Computed values

DFT-r2SCAN gives Ba3 O9 Sb2 Sr1 (P-1, #2) a density ρ of 5.99 g/cm3, a signed distance to the hull of all other phases (positive above) of -42 meV per atom and a cohesive energy E_c of 5.11 eV per atom.

r2SCAN+rVV10 gives the Bi3 In5 (310) surface (I4/mcm, #140) a surface energy γ of 0.47 J/m^2.

DFT-r2SCAN gives sulvanite-type copper tantalum selenide a hydrogenic donor ionization energy E_D of 354.9 meV, an effective donor Bohr radius a_D of 2.9 Å and a total (electronic + ionic) dielectric constant ε_0 for screening of a point charge of 6.8.

DFT-r2SCAN gives Ca6 O8 Ti1 (Fm-3m, #225) an ion-clamped dielectric constant (r²SCAN) of 3.58.

DFT-r2SCAN predicts that the (001) surface of V2FeGe (P42/mmc) has a surface energy γ of 2.41 J/m^2.

r2SCAN with the RPA's correction gives a neutral Si vacancy in zinc-blende GeSi (F-43m) a vacancy formation energy for the most electropositive element with RPA correction of 3.43 eV.

DFT-r2SCAN predicts that Sn1 Zr3 (Pm-3m, #221) has an atomic volume of 22.3 Å³/atom. Experiment gives Sn1 Zr3 (Pm-3n) a volume of 22.31 Å³/atom (diffraction).

DFT-r2SCAN gives Ni3In2S2 (R-3m) a formation enthalpy of -0.49 eV per atom.

DFT-r2SCAN predicts that the N5 Sr2 W2 (111) surface (C2/m, #12) has a surface energy γ of 0.83 J/m^2.

DFT-HSE06 predicts that Cs3 F1 Te1 (Pm-3m, #221) has a calculated minimum direct energy gap of 3.16 eV.

DFT-r2SCAN predicts that the Al3 Ir1 (10-10) surface (P6_3/mmc, #194) has a surface energy γ of 1.27 J/m^2.

r2SCAN+rVV10 predicts that the aluminum chloride (001) surface (C2/m, #12) has a valence band maximum below the vacuum level of 8.14 eV.

the study of doping limits (r2SCAN, against HSE06's band edges) predicts that triclinic CaGe2O5 has an E_C − E_F at the n-type doping limit of 0.19 eV and a p-type pinning level E_pin − E_VBM of 1.13 eV.

DFT-r2SCAN gives the Nb1 Tc2 Ti1 (221) surface (Fm-3m, #225) a surface energy γ of 3.10 J/m^2.

the study of a defect (r2SCAN+rVV10, against HSE06's band edges) gives interstitial Be in Ag2CdSnSe2S2 (C2) a mid-gap defect formation energy in the most favourable chemical-potential limit of 1.98 eV and an interstitial E_f at E_F = E_g/2 (elemental chemical potential) of -0.18 eV.

DFT-r2SCAN predicts that Fe2Co2In (R-3m) has a bulk modulus K of 153 GPa.

DFT-r2SCAN gives Ir3 La6 Pd1 (Amm2, #38) a density ρ of 9.55 g/cm3, a signed distance to the hull of all other phases (positive above) of 85 meV per atom, a cohesive energy E_c of 5.57 eV per atom and a N(E_F) of 0.84 per eV per atom.

DFT-r2SCAN gives Ag5 Al5 Ba2 (Cmmm, #65) a charge-current spin polarization P_j (majority spin positive) of 0.00 %, a ħω_p (minimum over directions) of 4.05 eV, a highest Drude plasma frequency along any direction of 4.51 eV, a resistivity scaling figure of merit ρ_0 × λ of 19.1 10⁻¹⁶ Ω m², a ρλ along the best axis of 15.9 10⁻¹⁶ Ω m² and a ρλ figure of merit along the least favorable axis of 22.5 10⁻¹⁶ Ω m².

DFT-r2SCAN predicts that the Zn_{i} defect in Hf3 N1 Zn1 (Cmcm, #63) has a Zn–host binding energy for a single guest atom of -2.83 eV, an insertion voltage for a single Zn atom of -1.41 V, a volume occupied by a single inserted Zn atom of 18.3 Å³ and a M_tot(host cell + one Zn atom) − M_tot(host cell) of 0.00 μ_B.

the RPA on parting layers (on PBEsol's orbitals, with r2SCAN+rVV10's spacing and relaxation) gives SnS (Pmn21) a RPA exfoliation energy of 28.5 meV/Å^2.

DFT-r2SCAN predicts that interstitial S in TaNb2B4 (Immm) has a S–host binding energy for a single guest atom of -7.62 eV, a volume occupied by a single inserted S atom of 20.4 Å³ and a M_tot(host cell + one S atom) − M_tot(host cell) of 0.00 μ_B.

DFT-r2SCAN gives the Pd4 Zr3 (11-20) surface (R-3, #148) a surface energy γ of 1.64 J/m^2.

DFT-r2SCAN predicts that the Mg_{i} defect in L10 CoPt (remark: with the framework broken) has a Mg–host binding energy for a single guest atom of -1.00 eV.

r2SCAN+rVV10 gives Ag1 F4 Na1 (I4/mcm, #140) a net magnetization of 0.00 μB/atom.

DFT-PBEsol gives Fe5Si2B (I4/mcm) an average surface energy of the equilibrium crystal shape of 2.507 J/m^2, a dominant facet family's share of the equilibrium crystal shape (ECS) area of 33 %, an equilibrium morphology flatness of 1.17, an elongation of the equilibrium crystal shape of 1, an equilibrium morphology sphericity of 0.97 and an E_form (5 nm NP) of -0.213 eV per atom.

DFT-r2SCAN gives the (110) surface of Pd2TiIn (Fm-3m) a surface energy γ of 1.41 J/m^2.

r2SCAN+rVV10 predicts that the Cs1 H3 Sr1 (210) surface (Pm-3m, #221) has a surface energy γ of 0.52 J/m^2.

DFT-r2SCAN gives low-pressure magnesium boron nitride a bulk modulus K of 108 GPa.

DFT-r2SCAN predicts that the Ag1 Dy1 Se2 (100) surface (I4_1md, #109) has a surface energy γ of 0.45 J/m^2.

DFT-r2SCAN predicts that As1 Au3 Ca2 (Fmmm, #69) has a net magnetization of 0.00 μB/atom.

DFT-r2SCAN predicts that MgSiO3 (Pbcn) has a formation enthalpy of -3.06 eV per atom. Experimentally, it has a formation enthalpy of -3087.9 kJ/mol for Mg2Si2O6 (protoenstatite, 298 K).

r2SCAN+rVV10 predicts that Cd1 Mg2 Te5 Zn2 (C2, #5) has a net magnetization of 0.00 μB/atom.